First-principles data

TiTa₃Nb₂N₆ [Pm], neutral vacancy on the tantalum sublattice (VTa) (site 3 of 3), supercell size: 24 atoms by DFT (PBEsol) (remark: doubtful: the average over energy may be far from the value at the Fermi level itself, and can even change the other way) -> average DOS within approximately ±0.4 eV of the Fermi level 0.279 states/eV per atom
Ti₂CN [R3̄m], fluorine-for-nitrogen substitution (FN), substituted fraction x = 1/7 by DFT (PBEsol) -> cell parameter a 3.015 Å, lattice constant c 14.83 Å, average distance from the dopant site to its 6 nearest neighbors 2.277 Å, ΔV_atom/V_atom 1.469 %
TiCu [Pnma], (100) surface plane, thickness t = 7.8 Å by DFT (PBE) -> mean distance to the closest neighbouring atom 2.571 Å, separation of the film's two opposite outermost atomic planes 6.546 Å, min. internuclear distance 2.556 Å
zirconium diphosphide (ZrP₂) [Pnma] by DFT (PBEsol) -> mean atomic volume 16.2 Å³/atom [experimental value: volume = 16.69 Å³/atom (diffraction)]
WC-type niobium nitride, neutral oxygen in an interstitial position (Oᵢ), in the niobium-rich limit, using a cell of 36 atoms by MACE-MPA-0 (machine-learned potential) -> formation energy E_f 1.50 eV
AuPS4 [I-4], (100) surface, 9.8 Å film by DFT (r2SCAN) -> electron affinity 5.33 eV
NiFe [C2/m], (100) surface, 4.1 Å film by DFT (PBEsol) -> specific surface energy 2.33 J/m²
L21 VMn₂Al, (110) surface plane, thickness t = 4.1 Å by DFT (PBEsol) (remark: doubtful) -> net magnetization 0.72 μB/atom
MgRuSn₄ [I4/mcm], neutral vacancy on the magnesium sublattice (VMg), supercell size: 24 atoms by DFT (PBEsol) (remark: doubtful) -> average DOS within approximately ±0.4 eV of the Fermi level 0.293 states/eV per atom
WMoS2Se2 [P-6m2] by HSE06@PBE -> theoretical largest Eg near the Fermi energy 1.428 eV, theoretical E_LUMO − E_HOMO 1.428 eV [experimental value: WMoS2Se2 (alloy, P63/mmc): optical gap = 1.74 eV (nanostructure, UV-Vis absorbance)]
chalcopyrite copper gallium diselenide [I4̄2d] by DFT (PBE) -> mean atomic volume 22.6 Å³/atom [experimental value: volume = 21.76 Å³/atom (293 K, diffraction)]
GaSe [P-6m2], sheet, 3 layers by DFT (LDA) -> electron affinity 4.47 eV [experimental value: GaSe (phase not stated): electron affinity = 3.35 eV]
bcc molybdenum, (111) surface plane, thickness t = 3.6 Å by DFT (PBE) -> average DOS within approximately ±0.2 eV of the Fermi level 1.921 states/eV per atom
Zr₂Mo₂C₃Si [P6₃mc] by DFT (PBE) -> average DOS within approximately ±0.4 eV of the Fermi level 0.374 states/eV per atom
C38-type manganese aluminum germanide, (100) surface plane, thickness t = 3.8 Å by rVV10 (remark: doubtful: it includes the strain energy of another functional's geometry) -> specific surface energy 1.45 J/m²
ordered Si₀.₅Sn₀.₅ [Imm2], neutral vacancy on the tin sublattice (VSn) (site 1 of 3), in the silicon-rich limit, using a cell of 30 atoms by DFT (PBEsol) -> formation energy E_f 1.21 eV
ordered Sc₀.₇₅Al₀.₁₂₅In₀.₁₂₅N [P2/m] by DFT (PBE) -> average distance d_avg from In to the 6 nearest atoms 2.286 Å, average distance d_avg from Al to the 6 nearest atoms 2.169 Å
Al₂CoCu [P4/mmm], (110) surface plane, thickness t = 4.0 Å by DFT (PBE) -> E_vac − EF 4.66 eV
ordered BaZr₀.₅Hf₀.₅O₃ [P4/mmm] by SevenNet-l3i5 (machine-learned potential) -> mean atomic volume 15.1 Å³/atom
cupric oxide (CuO), thin film exposing the (101) face, approximately 8 Å thick by DFT (LDA) -> E_vac − EF 5.85 eV
Cu₃Sn [P6₃/mmc], zinc-for-tin substitution (ZnSn), substituted fraction x = 1/6 by DFT (r2SCAN) -> average DOS within approximately ±0.4 eV of the Fermi level 0.274 states/eV per atom
Be₆Te₅Se [Cm] by PET-OMat-S (machine-learned potential) -> compression modulus 58 GPa
ordered TiGa₀.₂₅Al₀.₇₅ [Pmmm], zirconium-for-titanium substitution (ZrTi), substituted fraction x = 1/16 by DFT (PBE) -> energy of substitution 0.05 eV
α-Sr2CrO4 [I4/mmm] by WC -> net magnetization 0.28 μB/atom
monoclinic hafnium oxide [P2₁/c], neutral vacancy on the oxygen sublattice (VO) (3-fold site), supercell size: 24 atoms by HSE06@PBE -> theoretical largest Eg near the Fermi energy 3.616 eV, theoretical E_LUMO − E_HOMO 1.902 eV [experimental value: undoped HfO2 (monoclinic, P21/c): band gap = 5.8 eV]
alpha-quartz SiO2 [P3121] by DFT (PBEsol) -> theoretical Eg 5.65 eV [experimental value: band gap = 9.0 eV (quartz, approximate)]
yttrium tantalate (YTaO₄) [I4̄m2] by revPBE -> mean atomic volume 15.2 Å³/atom [experimental value: YTaO4 (P2/c): volume = 12.21 Å³/atom (diffraction)]
AlGa₅As₆ [Cm], (010) surface plane, thickness t = 6.1 Å by DFT (PBE) -> ionization energy 5.13 eV
IrInBi [F4̄3m] by DFT (LDA) -> mean atomic volume 22.4 Å³/atom
orthorhombic GeS [Pnma] by DFT (LDA) -> theoretical Eg 1.21 eV [experimental value: band gap = 1.8 eV (orthorhombic)]
ThBiSe [P4/nmm], (100) surface plane, thickness t = 10.8 Å by DFT (PBEsol) -> E_vac − EF 3.75 eV
Ti₂OS₂ [P6̄m2] by DFT (PBE) -> average DOS within approximately ±0.2 eV of the Fermi level 0.940 states/eV per atom